First-principles data

1. CeOTe (F-43m, #216): SevenNet-0 (machine-learned potential) (remark: without LO-TO splitting) maximum zone-center phonon frequency (no LO-TO splitting) 194 cm^-1
2. Sn5C3Ge2 (R3m, #160): GGA-PBE formation enthalpy 0.5 eV/atom
3. Ni2OTe (P2_1/m, #11): GGA-PBE magnetic moment per atom 0.1 μ_B/atom
4. W2SO9 (P4/mmm, #123): DFT-LDA (remark: doubtful: the average over energy may be far from the value at the Fermi level itself, and can even change the other way) D(E) averaged from about 0.4 eV below to about 0.4 eV above E_F 0.317 states/eV per atom
5. tetragonal perovskite BaTiO3, (001)-plane biaxial strain: +1%: GGA-PBEsol V/N 13 A^3/atom; vs measured: unstrained BaTiO3 (P4mm): volume 12.85 Å³/atom (diffraction)
6. ScInAl2N4 (I-4, #82), (001)-plane biaxial strain: -3%: DFT-LDA energy relative to the unstrained structure 13.92 meV/atom, mean in-plane normal stress in the tension-positive convention -6.393 GPa
7. 2H-CuInO2, uniaxial strain ∥ [0001]: +3%: GGA-PBEsol unit cell dimension a 3.271 Å, c-axis length 11.88 Å, mass per unit volume 6.344 g/cm^3, average nearest-neighbor distance 1.940 Å, smallest first-neighbour distance of oxygen 1.856 Å, longest center-to-vertex distance in the O coordination polyhedron 1.856 Å
8. CdZnSe2 (P-4m2, #115): PBE+D4+SOC directional harmonic mean hole mass ⟨1/m_h*⟩⁻¹ 0.163 m_e
9. LiCr3O8 (Pnnm), +2% uniaxial strain along [001]: r²SCAN (remark: not the ground state) calculated energy band gap 1.3 eV
10. AlBNP (P3m1, #156): DFT-LDA calculated energy band gap 1.2 eV
11. InGa3PAs3 (Pmm2), -3% uniaxial strain along [010]: GGA-PBE (remark: doubtful: the gap is so narrow that the bands may be crossed or inverted) calculated energy band gap 0.1 eV
12. CdTiH3F3 (Pmmm, #47), under uniaxial strain of +2.4% in the [010] direction, other dimensions fixed: revPBE magnetic moment per atom 0.0 μ_B/atom